First-principles data

PBEsol+DMFT gives tetragonal MnSrBaO4 in I4mm, no. 107 a largest paramagnetic-state d-shell local moment at long times of 2.960 μB and a maximum instantaneous local moment of a d shell of 3.166 μB. DD-PBE0 gives germanium on the nitrogen site (Ge_N) (site 2 of 2) in orthorhombic CaSiN2 in Pna2_1, no. 33 (1 in 16) (remark: doubtful) a calculated largest energy gap near the Fermi level of 1.954 eV. In the lab, undoped CaSiN2 (Pbca) shows an optical gap of 4.5 eV (at an unstated temperature, by diffuse reflectance). r²SCAN gives the tetragonal CuRhTi (110) surface in I4mm, no. 107 (11.1 Å film) a mean nearest-neighbor separation of 2.539 Å, a z_max − z_min of the slab's atomic positions of 8.966 Å and a separation of the closest pair of atoms of 2.428 Å. GGA-PBEsol predicts that the hexagonal Nb2ScB6 (10-10) surface in P6/mmm, no. 191 (9.3 Å film) has a calculated E_gap of 0.00 eV. r²SCAN predicts that the rhombohedral NaHS (11-20) surface in R3m, no. 160 (6.6 Å film) has a surface energy σ of 0.30 J/m2. LDA (VWN) gives orthorhombic WTiZrSi2 in Cmmm, no. 65 a density of electronic states g(E) within roughly 0.4 eV on either side of the Fermi level of 0.443 states/eV per atom. MS-PBEl predicts that gold on the iron site (Au_Fe) in tetragonal PtRh6Fe in P4/mmm, no. 123 (1 in 4) (remark: doubtful: it includes the strain energy of another functional's geometry) has a substitution energy of 0.90 eV. GGA-PBEsol predicts that cubic Al2IrV in Fm-3m, no. 225 has an elastic tensor component C12 of 148.4 GPa, an elastic tensor component C44 of 140.6 GPa, a maximum local spin moment of 2.138 μB, a spin-orbit-induced magnetic anisotropy energy (positive for an easy axis) of 0.000 meV atom⁻¹, a Ku of 0.000 MJ/m³ and a μ_orb of the most magnetic element of 0.039 μB. optB88-vdW predicts that the hexagonal Mo3TaC2N2 (11-20) surface in P-6m2, no. 187 (7.2 Å film) has a density of electronic states g(E) within roughly 0.2 eV on either side of the Fermi level of 0.486 states/eV per atom. r²SCAN gives phosphorus on the oxygen site (P_O) (site 1 of 3) in monoclinic TaGaBaO5 in C2/c, no. 15 (1 in 20) a cell spin magnetic moment of 1 μB and a maximum local spin moment of 0.526 μB. TM predicts that triclinic PbSnRb2KCl8 in P-1, no. 2 (remark: doubtful: it includes the strain energy of another functional's geometry) has an enthalpy of formation of -1.53 eV per atom. r²SCAN gives the orthorhombic Na5RbAs2 (010) surface in Immm, no. 71 (13.4 Å film) an electron affinity χ of 2.21 eV. GGA-PBEsol predicts that the tetragonal AlRu4Ti5 (101) surface in P4/mmm, no. 123 (12.0 Å film) has a surface energy σ of 2.84 J/m2. HSE predicts that the orthorhombic RuB (100) surface in Immm, no. 71 (5.8 Å film) has a calculated E_gap of 0.00 eV. vdW-DF2 gives the orthorhombic SnWS3Te (110) surface in Imm2, no. 44 (10.5 Å film) a density of electronic states g(E) within roughly 0.2 eV on either side of the Fermi level of 0.226 states/eV per atom. r²SCAN gives monoclinic Ga4Zn8ScLa in C2/m, no. 12 an enthalpy of formation of -0.29 eV per atom. SevenNet-0 (machine-learned potential) predicts that PtAg2Hg2Cu3 in Pmmm has a Debye characteristic temperature from elastic data of 181.2 K. GGA-PBEsol predicts that a neutral silver monovacancy (V_Ag) (site 2 of 3) in orthorhombic Ag5IrSc6 in Immm, no. 71 (24-atom cell, from the pure elements) has an E_form of 1.19 eV. HISS gives tetragonal Ag2Ta3 in I4/mmm, no. 139 a calculated E_gap of 0.00 eV. GGA-PBEsol gives orthorhombic HMgOF in Pmn2_1, no. 31 a conduction-band effective mass of 0.46 m_0. r2SCAN0 predicts that orthorhombic CuGeO3 in Pmma, no. 51 (remark: not the ground state) has a calculated largest energy gap near the Fermi level of 4.534 eV, a calculated E_gap (HOMO-LUMO) of 4.534 eV and a maximum local spin moment of 0.808 μB. Experimentally, it has a band gap of 3.5 eV (orthorhombic chain germanate, optical absorption). LDA (VWN) predicts that orthorhombic Mg2TeS in Cmmm, no. 65 (remark: doubtful: it includes the strain energy of another functional's geometry) has a mixing energy relative to MgTe and MgS in the P42/mnm structure of 20.05 meV atom⁻¹. HSE predicts that Nb5S4 in I4/m (remark: doubtful: it includes the strain energy of another functional's geometry) has an enthalpy of formation of -1.04 eV per atom. HSE predicts that the orthorhombic In3Zr2Sc (010) surface in Cmmm, no. 65 (13.3 Å film) (remark: doubtful: it includes the strain energy of another functional's geometry) has a surface energy σ of 1.45 J/m2.